First-principles data

Y3GaO6 in Cmc2_1, No. 36; DFT-HSE06; computed direct band gap 5.57 eV; vs experiment: band gap 5.49 eV (powder, UV-visible absorption)
NbReB2 in Amm2; DFT-r2SCAN; computed E_gap 0.00 eV
Ba2Cr2Ti4O13 in C2/m; DFT-HSE06; magnetization M 0.00 Bohr magnetons per atom
Si4B2O11 in C2/m, No. 12; DFT-HSE06; computed direct band gap 7.43 eV
TiGeO4 in P2/c; DFT-r2SCAN; atomic volume 9.7 Å³ per atom
Gd3AlS6 in Cmc21, (131) surface; DFT-r2SCAN; surface energy γ 0.70 J m-2
Ba2(O2)5 in C2/m; r²SCAN+rVV10; crystal density 3.94 g cm⁻³; energy relative to competing phases 48 meV atom⁻¹; E_coh 3.81 eV atom⁻¹; electronic density of states at the Fermi level N(EF) 0.20 per eV per atom
Sc3O in P-3m1; SCAN; E_form -1.57 eV atom⁻¹
RbY3(CN2)5 in Pnna, No. 52; r²SCAN, with faces that a learned potential relaxed and DFT didn't; E_form of a 5 nm particle from MLFF-relaxed slabs not re-relaxed in DFT -0.791 eV atom⁻¹
Mn2C in Pbcn, No. 60; DFT-r2SCAN; bulk modulus 157 GPa
Rh2AlPb in P4/mmm, (001) surface; DFT-r2SCAN; electron work function 3.77 eV
Be4SiN4 in Pnnm, interstitial Cu; the study of a defect (r²SCAN, against HSE06's band edges, with one trapped carrier's self-interaction removed); mid-gap defect formation energy in the most favourable chemical-potential limit 4.99 eV; formation energy of interstitial Cu at mid-gap, referenced to elemental Cu 4.99 eV
LuNi2O5 in Pbam, No. 55; r²SCAN+U; crystal density 7.69 g cm⁻³; energy relative to competing phases 13 meV atom⁻¹
ScNb2O6 in P21/c, (11-1) surface; DFT-r2SCAN; electron work function 4.41 eV
KSr7As3Te3 in R3, No. 146; r²SCAN+rVV10; E_form -1.59 eV atom⁻¹
SrSc2Os in Cmcm, No. 63; DFT-r2SCAN; atomic volume 30.6 Å³ per atom
ferroelectric LiTaO3 in R3c, (01-12) surface; DFT-r2SCAN; surface energy γ 1.07 J m-2
NiIrSn2 in Pnnm, No. 58, (111) surface plane, spin-unpolarized; r²SCAN+rVV10; surface energy γ 1.61 J m-2
Ta5Se2 in I4/mmm, No. 139; r²SCAN+D4; bulk modulus 81 GPa
InAl2As3 in Cmc2_1, No. 36; G0W0 with spin-orbit coupling; computed E_gap 2.21 eV
Zr5Cd4PbB8 in R3m; DFT-r2SCAN; E_form -0.72 eV atom⁻¹
V2MoO8 in Cmm2, No. 35; r²SCAN+rVV10; computed E_gap 1.16 eV
LiPtRhO4 in P2_1/m, No. 11, nitrogen incorporated on the oxygen sublattice; r²SCAN, against HSE06's band edges; dopant acceptor level above the VBM 0.57 eV; energy separation between the deepest defect level and the nearest band edge 0.57 eV
GaV(P2O7)2 in P-1, No. 2; r²SCAN+rVV10; computed E_gap 1.50 eV